DFT results

According to r2SCAN, Ta5As4 (I4/m) has a calculated VBM–CBM gap of 0.00 eV. At the r2SCAN+D4 level, Y2C electride (R-3m) shows a K0 of 66 GPa. According to r2SCAN, Hf2GeN (P63/mmc) has a shear modulus of 89 GPa and an elastic modulus (E) of 229 GPa. According to HSE06, Mg4Nb2O9 (P-3c1) has a formation enthalpy of -2.84 eV per atom. Experimentally, Mg4Nb2O9 (P-3c1) has a formation enthalpy of -4424 kJ/mol (powder, DSC heat of reaction of MgO with Nb2O5). According to r2SCAN, CeSi (Pnma) has a calculated VBM–CBM gap of 0.00 eV. Measurements on it find a band gap of 0 eV (FeB type, a metal, no gap). At the HSE06 level, TlCuThSe3 (Cmcm) shows a magnetic moment per atom of 0.00 μB/atom. At the B3LYP, of the electrons alone, at long wavelengths level, chalcopyrite silver aluminium telluride shows a birefringence Δn of 0.024 and an index of refraction of 2.648. At the r2SCAN level, LaCoSiN (P4/nmm) shows a frequency of the lowest Γ-point optical mode of 111 1/cm and a maximum zone-center phonon frequency without the nonanalytic correction of 735 1/cm. According to r2SCAN, AgCuCdSiTe4 (1 1 0) (I-4) has a surface energy σ of 0.41 J/m². According to Boltzmann equation in the hybrid HSE06, trirutile magnesium antimonate (temperature: 300) has a mean phonon thermal conductivity at 300 K from Boltzmann transport with the HSE06 hybrid functional of 28.71 W/mK, a HSE06 Boltzmann-transport lattice thermal conductivity κl along the poorest-conducting direction at 300 K of 26.98 W/mK, a max/min LTC anisotropy at 300 K (DFT-HSE06 + BTE) of 1.19, an average phonon linewidth as a percentage of frequency at 300 K from a BTE calculation at the HSE06 level of 0.74 % and a relative weight of the Wigner coherence term in κ_lat at 300 K (BTE with the HSE06 hybrid functional) of 0.98 %. According to HSE06, PdTeCl2 (P-1) has a calculated VBM–CBM gap of 1.74 eV. According to r2SCAN, InGa2Te3 (C2/m) has a mass per unit volume of 5.18 g/cm^3, an E_hull (compound itself excluded from the hull) of 18 meV per atom and a cohesive energy of 2.92 eV per atom. At the DD-RSH-CAM with spin-orbit coupling level, wurtzite-stannite Cu2CdSiSe4 shows a calculated VBM–CBM gap of 2.10 eV. According to r2SCAN, the (10-10) surface of WC-type HfS (P-6m2) has a surface energy σ of 1.75 J/m². At the the Bethe-Salpeter equation for an X-ray absorption spectrum (on r2SCAN's bands) level, Y4MgS7 (Cm) (element: S, site: S7) (remark: at one of S's 7 sites) shows a BSE absorption cross-section at the first S K-edge peak of 0.19 Mb. According to r2SCAN+rVV10, alpha-mercuric sulfide has a mass per unit volume of 8.11 g/cm^3, an E_hull (compound itself excluded from the hull) of -158 meV per atom and a cohesive energy of 2.15 eV per atom. In the lab, it shows a density of 8.17 g/cm³ (α (red)). In the lab, HgS (phase not stated) shows a cohesive energy of 2.04 eV per atom (298 K).